Q: What does r2SCAN give for SnSb2Se2Te2 [I-4m2]?
A: The volume per atom is 30.2 A^3/atom.

Task: estimate the SevenNet-l3i5 (machine-learned potential) result for Ta3HfO8 [I4/mmm] (remark: doubtful: the cell's symmetry or starting geometry may have kept it from a lower structure).
Answer: volume per atom 10.6 A^3/atom

Q: What does MACE-MPA-0+D3(BJ) (machine-learned potential) give for Hg3Zn3Se4Te2 [P3m1]?
A: The volume per atom is 28.0 A^3/atom.

Task: estimate the MACE-MPA-0 (machine-learned potential) result for GaSb [P42/mnm].
Answer: volume per atom 31.7 A^3/atom

Task: estimate the PBEsol result for ZrRh4Au4 [I4/mmm].
Answer: volume per atom 15.6 A^3/atom

Q: What does r2SCAN give for Bi2RuFeO6 [P4/mmm] (under 10 GPa)?
A: The volume per atom is 11.6 A^3/atom.

Task: estimate the PET-OMAD-S (machine-learned potential) result for Cd2HfZrN4 [P2/m].
Answer: volume per atom 12.5 A^3/atom

Q: What does PET-OMat-S (machine-learned potential) give for Cu3IrZn8 [Pm-3m]?
A: The volume per atom is 16.6 A^3/atom.

Q: What does LDA give for Co2ZrSi2 [I4/mmm]?
A: The volume per atom is 12.9 A^3/atom.

Task: estimate the r2SCAN result for tetragonal trizinc diphosphide ((001) biaxial strain, ε = -3%).
Answer: volume per atom 17.7 A^3/atom
As measured, unstrained Zn3P2 (P42/nmc) has a volume of 18.59 Å³/atom (diffraction).

Q: What does PET-OMAD-S (machine-learned potential) give for TlInSe [C2/m]?
A: The volume per atom is 28.6 A^3/atom.

Q: What does HSEsol give for Hf4Mo [Fmmm]?
A: The volume per atom is 20.4 A^3/atom.